With r²SCAN, we obtain for FeRh5Ga6 [Immm] a calculated E$_{gap}$ of 0.0 eV.
Calculations on orthorhombic ordered Rb$_{1.5}$Na$_{0.5}$Se [Ibam] with r2SCAN+rVV10 yield a calculated E$_{gap}$ of 2.3 eV.
Calculations on MnCu8 [I4/mmm] with r²SCAN yield a calculated E$_{gap}$ of 0.0 eV.
With HSE, we obtain for IrHCl6 [C2/m] a calculated E$_{gap}$ of 0.7 eV.
Calculations on tetragonal Pd$_{14}$PtZn [P4/mmm] with r²SCAN yield a calculated E$_{gap}$ of 0.0 eV.
With HSE, we obtain for Mg2NiCr3S8 [R-3m] a calculated E$_{gap}$ of 0.0 eV.
Calculations on tetragonal Sr$_2$Au$_3$Al$_4$Sn [P-4m2] with r²SCAN yield a calculated E$_{gap}$ of 0.0 eV.
With HSE, we obtain for monoclinic Tl$_2$Cu(SeO$_3$)$_2$ [C2/m] a calculated E$_{gap}$ of 2.8 eV.
Calculations on orthorhombic Ca$_3$Cu$_2$O$_5$ [Immm] with HSE yield a calculated E$_{gap}$ of 3.0 eV.
With HSE, we obtain for monoclinic CeTh$_5$N$_6$ [C2/m] a calculated E$_{gap}$ of 0.0 eV.
With r²SCAN, we obtain for orthorhombic Ca$_8$In$_2$SiN$_4$ [Ibam] a calculated E$_{gap}$ of 0.3 eV.
With HSE, we obtain for tetragonal SrCdCl$_4$ [I4$_1$/a] a calculated E$_{gap}$ of 5.4 eV.
Calculations on hexagonal Rb$_3$Ga$_2$F$_9$ [P6$_3$/mmc] with HSE yield a calculated E$_{gap}$ of 8.3 eV.
Calculations on monoclinic CaGa$_6$Te$_{10}$ [C2] with HSE yield a calculated E$_{gap}$ of 1.7 eV.
Calculations on monoclinic CoInTiS$_3$ [P2$_1$/m] with HSE yield a calculated E$_{gap}$ of 1.1 eV.
With HSE, we obtain for orthorhombic Sr$_3$ZnGe$_2$ [Pnma] a calculated E$_{gap}$ of 0.0 eV.
Calculations on monoclinic LiCuF$_4$ [P2$_1$/c] with HSE yield a calculated E$_{gap}$ of 3.3 eV.
Calculations on trigonal LaScNi$_2$Sn$_2$ [P-3m1] with r²SCAN yield a calculated E$_{gap}$ of 0.0 eV.
With r²SCAN, we obtain for hexagonal Y$_3$AlVS$_7$ [P6$_3$] a calculated E$_{gap}$ of 1.4 eV.
Calculations on r-BS [R-3m] with GW (G0W0@r2SCAN) yield a calculated E$_{gap}$ of 3.5 eV. Experiment gives it a band gap of 3.1 eV (rhombohedral layered r-BS, powder, 300 K, UV-visible absorption spectroscopy).
With r²SCAN, we obtain for tetragonal Sr$_2$RuPdN [P4/mmm] a calculated E$_{gap}$ of 0.0 eV.
With HSE, we obtain for monoclinic Gd$_5$Ru$_2$O$_{12}$ [C2/m] a calculated E$_{gap}$ of 2.1 eV.
With HSE, we obtain for orthorhombic TlEu$_2$Se$_3$ [Immm] a calculated E$_{gap}$ of 0.0 eV.
Calculations on trigonal Li$_2$AmF$_6$ [P-31m] with HSE yield a calculated E$_{gap}$ of 3.3 eV.